With r2SCAN, we obtain for 2H-aluminium nitride a volume of 10 Å³/atom. In experiments on it, the volume is 10.43 Å³/atom (diffraction).